How well do first-principles methods describe Cu3B2O6 (P-1)?

Band gap
- calculated, r²SCAN+U+rVV10: 1.65 eV
- lab: 2.16 eV

Volume
- calculated, r²SCAN+U+rVV10: 9.93 Å³/atom
- lab: 10.25 Å³/atom (diffraction)